* KAuO [No. 139]: r²SCAN modulus of elasticity in shear 16 GPa, elastic modulus (E) 41 GPa
* Ho2NiSi3 [No. 191]: r²SCAN (remark: 4f moments left out) net magnetization 0.00 μB per atom
* rock-salt strontium oxide [No. 225]: r2SCAN+rVV10 E_form -3.04 eV atom⁻¹ [measured: formation enthalpy -592 kJ/mol, or -3.068 eV/atom (298 K, Kubaschewski thermochemical tables)]
* Al4SnO7(100) slab [No. 15]: DD-RSH-CAM, as a correction to r2SCAN+rVV10 IP (DD-RSH-CAM) 7.34 eV, EA (DD-RSH-CAM) 2.03 eV